rutile niobium(IV) oxide, no spin by r2SCAN -> average volume per atom 12 A^3/atom [expt.: NbO2 (I41/a): volume 11.69 Å³/atom (diffraction)]
La3Ga8 [Immm] by r2SCAN -> average volume per atom 22 A^3/atom